## Ni2FeTaO6 (space group R3)
HSE06 results
calculated widest gap near the Fermi level: 3.528 eV
calculated gap between filled and empty levels: 3.528 eV
largest spin moment on one atom: 4.116 μB

## ZrSiO4 (space group I41/amd), Au substituting for Zr, 1 in 6
SCAN results
calculated widest gap near the Fermi level: 3.521 eV
calculated gap between filled and empty levels: 0.000 eV
observed: undoped ZrSiO4 (I41/amd): band gap 7.1 eV (estimate from synchrotron-excited luminescence spectra)

## chalcopyrite zinc germanium arsenide (space group I-42d, No. 122), nickel substituting for germanium, 1/8 substitution
HSE06 results
calculated widest gap near the Fermi level: 0.468 eV
calculated gap between filled and empty levels: 0.000 eV
observed: undoped ZnGeAs2 (I-42d): band gap 1.15 eV

## Li2AgTlCl6 (space group R3)
DD-PBE0 results
remark: doubtful
calculated widest gap near the Fermi level: 3.452 eV

## HfO2 (space group P42/nmc), V substituting for Hf, 12.5% V
TASK results
remark: doubtful
calculated widest gap near the Fermi level: 2.307 eV
observed: HfO2 (phase not stated): band gap 6.0 eV (gate dielectric)

## HfSnO4 (space group Pmn21), La substituting for Hf, 1 in 4
LAK results
remark: doubtful: the moment doesn't fit the electron count, so bands are partly filled on this k-mesh
calculated widest gap near the Fermi level: 3.116 eV
calculated gap between filled and empty levels: 0.000 eV

## tetragonal AlGaBaS4 (space group P4/nbm, No. 125), neutral gallium self-interstitial, cell size N_atoms = 28
HSE06 results
calculated widest gap near the Fermi level: 2.787 eV
calculated gap between filled and empty levels: 0.412 eV
net spin moment of the cell: 1 μB
largest spin moment on one atom: 0.436 μB

## orthorhombic magnesium sulphate (space group Pmn21, No. 31), lithium substituting for magnesium, 1/4 substitution
AM05 results
calculated widest gap near the Fermi level: 5.962 eV
calculated gap between filled and empty levels: 0.000 eV

## orthorhombic Al2GaInP4 (space group P2221, No. 17), zinc substituting for gallium, 1/4 substitution
r2SCAN results
calculated widest gap near the Fermi level: 1.714 eV
calculated gap between filled and empty levels: 0.000 eV

## InGa4Te7 (space group Pmn21), Si substituting for Ga (site 2 of 2), 1 in 8
HSE06 results
calculated widest gap near the Fermi level: 1.206 eV

## orthorhombic Pb4S3Se (space group Cmmm, No. 65), neutral oxygen in an interstitial position, cell size N_atoms = 32
HSE06 results
calculated widest gap near the Fermi level: 0.752 eV
calculated gap between filled and empty levels: 0.752 eV

## orthorhombic Ca3SiO (space group Imma, No. 74), titanium substituting for calcium (11-fold site), 16.7% Ti doping
PBE0-1/3 results
calculated widest gap near the Fermi level: 0.866 eV
calculated gap between filled and empty levels: 0.866 eV
net spin moment of the cell: 2 μB
largest spin moment on one atom: 1.357 μB
observed: undoped Ca3SiO (Imma): band gap 0.87 eV (powder, diffuse reflectance)

## triclinic SbBrCl3 (space group P1, No. 1), iodine substituting for bromine (site 1 of 2), 1/6 substitution
r2SCANh results
calculated widest gap near the Fermi level: 1.971 eV
calculated gap between filled and empty levels: 1.929 eV

## stannite-type copper zinc silicon sulfide
DD-RSH-CAM results
calculated widest gap near the Fermi level: 3.179 eV
calculated gap between filled and empty levels: 3.179 eV
observed: Cu2ZnSiS4 (orthorhombic, wurtzite-derived, Pmn21): band gap 3.04 eV

## tetragonal platinum monosulfide (space group P42/m, No. 84), silicon substituting for sulfur, 12.5% Si doping
HSE06 results
calculated widest gap near the Fermi level: 0.891 eV
calculated gap between filled and empty levels: 0.891 eV
observed: undoped PtS (tetragonal, B17, P42/mmc): optical gap 0.8 eV (polycrystal)

## stannite CZGSe (space group I-42m, No. 121), vanadium substituting for copper, 1/8 substitution
HSE06 results
remark: doubtful: the moment doesn't fit the electron count, so bands are partly filled on this k-mesh
calculated widest gap near the Fermi level: 0.657 eV
calculated gap between filled and empty levels: 0.000 eV
net spin moment of the cell: 3.25 μB
largest spin moment on one atom: 2.539 μB
observed: undoped Cu2ZnGeSe4 (phase not stated): band gap 1.6 eV (direct)